Computed values

Calculations on Ti2Bi (I4/mmm, No. 139) (+3% biaxial strain parallel to (100)) with LDA (remark: without LO-TO splitting) yield a highest zone-center phonon of 293 cm-1.

Calculations on Sn2TaSb3O12 (P1, No. 1) with MACE-MPA-0 (machine-learned potential) yield a volume of 13.6 Å³/atom.

Calculations on Au3CoNi2O6 (C2/m, No. 12) with r2SCAN (remark: not the ground state) yield a density of states within about 0.4 eV of the Fermi level of 0.425 states/eV per atom, a spin polarisation near the Fermi level of 56.20 %, a highest zone-centre vibration of the computed cell of 624.4 cm⁻¹ and a largest spin moment on one atom of 1.246 μB.

Calculations on LiBr2 (P-1, No. 2) with PBEsol yield a static dielectric constant of 22.6.

Calculations on Al3AsSb2 (I-4m2, No. 119) with r2SCAN yield a lowest optical phonon at the zone centre (negative if imaginary) of 67.02 cm⁻¹, a mean lattice thermal conductivity at 300 K of 42.01 W/(m K), a lattice thermal conductivity across the c axis at 300 K of 46.43 W/(m K) and a mean lattice thermal conductivity at 300 K with a single isotope of each element of 43.34 W/(m K).

With PET-OMat-S (machine-learned potential), we obtain for zinc germanium nitride (I-42d, No. 122) an elastic constant C44 of 135.2 GPa, a Poisson's ratio (Hill average) of 0.250, a longitudinal speed of sound in a polycrystal of 6.957 km/s, a transverse speed of sound in a polycrystal of 4.016 km/s and an elastic Debye temperature of 584.4 K.

With HSE06, we obtain for La2Ag3AuSi4 (C222, No. 21) (4.5 GPa) a theoretical band gap of 0.00 eV.

With PBEsol, we obtain for Sc2AlN3 (C2/m, No. 12) a volume of 10.3 Å³/atom.

Calculations on Al5N2PSbAs (Cm, No. 8) with PBEsol yield a volume of 16.4 Å³/atom.

Calculations on BaRhNiGa2 (I-4m2) with rVV10 yield a density of states within about 0.2 eV of the Fermi level of 0.421 states/eV per atom.

With HSE06, we obtain for hexagonal yttrium oxysulfide a theoretical band gap of 4.17 eV. Measurements on Y2O2S (P-3m1) find a band gap of 4.6 eV.

With r2SCAN, we obtain for AgCdScSe3 (Cm, No. 8) (remark: without LO-TO splitting) a highest zone-center phonon of 291 cm-1.

With AM05, we obtain for Ag2Ga2S3Te (C2, No. 5) a hole mass (harmonic mean over directions) of 0.267 m_e.

With r2SCAN, we obtain for Hf3C2O (P-3m1, No. 164) a lowest optical phonon at the zone centre (negative if imaginary) of 92.20 cm⁻¹.

Calculations on InAl2GaAsBi3 (Pm) with PBEsol (remark: without LO-TO splitting) yield a highest zone-center phonon of 303 cm-1.

Calculations on Ta5Pt2 (I4/mmm, No. 139) with PBEsol yield an elastic constant C33 of 325.5 GPa, an elastic constant C44 of 89.75 GPa, a Poisson's ratio (Hill average) of 0.347, a longitudinal speed of sound in a polycrystal of 4.299 km/s, a transverse speed of sound in a polycrystal of 2.081 km/s and an elastic Debye temperature of 271.0 K.